{"compound": "MnCoRuSi", "space_group": "F-43m", "method": "r²SCAN", "K0 [GPa]": 238}
{"compound": "GdAg2", "space_group": "Imma", "method": "r²SCAN", "K0 [GPa]": 73}
{"compound": "NbRh", "space_group": "P4/mmm", "method": "GGA-PBE", "K0 [GPa]": 223}
{"compound": "Gd2RhPd3Sn2", "space_group": "Pn-3m", "method": "GGA-PBE", "K0 [GPa]": 109}
{"compound": "ScOsZn", "space_group": "Cmcm", "method": "r²SCAN", "K0 [GPa]": 162}
{"compound": "wurtzite LiBr", "space_group": "P63mc", "method": "r²SCAN", "K0 [GPa]": 21, "experiment": "LiBr (rocksalt, Fm-3m): bulk modulus = 23.8 GPa (293 K)"}
{"compound": "K3AuSe2", "space_group": "R-3c", "method": "r²SCAN+rVV10", "K0 [GPa]": 21}
{"compound": "NaAlSi", "space_group": "P4/nmm", "method": "r²SCAN+rVV10", "K0 [GPa]": 46}
{"compound": "CaAgP", "space_group": "P-62m", "method": "r²SCAN", "K0 [GPa]": 73}
{"compound": "LiGa", "space_group": "Fd-3m", "method": "r²SCAN", "K0 [GPa]": 51}
{"compound": "Cs2HgSiF6", "space_group": "Fm-3m", "method": "r²SCAN", "K0 [GPa]": 22}
{"compound": "AlB2-type titanium diboride", "space_group": "P6/mmm", "system": "spin polarisation off", "method": "r²SCAN", "K0 [GPa]": 261, "experiment": "TiB2 (P6/mmm): bulk modulus = 260 GPa (powder, high-pressure X-ray diffraction)"}
{"compound": "Mo2OsB2", "space_group": "P4/mbm", "method": "GGA-PBE", "K0 [GPa]": 325}
{"compound": "Y3Ta2N6", "space_group": "I4/mmm", "method": "r²SCAN", "K0 [GPa]": 189}
{"compound": "CaPdIn2", "space_group": "Cmcm", "method": "r²SCAN", "K0 [GPa]": 67}
{"compound": "NaOH", "space_group": "Amm2", "method": "r²SCAN+rVV10", "K0 [GPa]": 45}
{"compound": "fluorite-type scandium(II) hydride", "space_group": "Fm-3m", "method": "GGA-PBE", "K0 [GPa]": 96, "experiment": "bulk modulus = 114 GPa"}
{"compound": "Li2PdGeO4", "space_group": "P4/nmm", "system": "spin polarisation off", "method": "r²SCAN", "K0 [GPa]": 86}
{"compound": "LuAuSb", "space_group": "P63/mmc", "method": "r²SCAN", "K0 [GPa]": 81}
{"compound": "Mn3CoPd2As3", "space_group": "Amm2", "method": "r²SCAN", "K0 [GPa]": 102}
{"compound": "RbBaBi", "space_group": "Pnma", "method": "r²SCAN+rVV10", "K0 [GPa]": 19}
{"compound": "ScAu2", "space_group": "I4/mmm", "system": "no spin", "method": "r²SCAN", "K0 [GPa]": 132}
{"compound": "cubic BaZrO3", "space_group": "Pm-3m", "method": "GGA-PBE", "K0 [GPa]": 150}
{"compound": "GdOs2B2", "space_group": "Fddd", "method": "r²SCAN", "K0 [GPa]": 209}
{"compound": "Ca2EuUN4", "space_group": "I4/mmm", "method": "r²SCAN", "K0 [GPa]": 124}
{"compound": "UTaN2", "space_group": "Pnma", "method": "r²SCAN", "K0 [GPa]": 252}
{"compound": "LuFe2Ge2", "space_group": "I4/mmm", "method": "r²SCAN", "K0 [GPa]": 117}
{"compound": "Th3Pd5-type Y3Si5", "method": "GGA-PBE", "K0 [GPa]": 79}
{"compound": "Th2BeSiC", "space_group": "R3m", "system": "spin polarisation off", "method": "r²SCAN", "K0 [GPa]": 123}
{"compound": "rubidium aluminium molybdate", "space_group": "P-3m1", "method": "r²SCAN", "K0 [GPa]": 40}
{"compound": "PrFeB4", "space_group": "Cmmm", "method": "GGA-PBE", "K0 [GPa]": 185}
{"compound": "CsBrF2", "space_group": "R-3m", "method": "r²SCAN+rVV10", "K0 [GPa]": 24}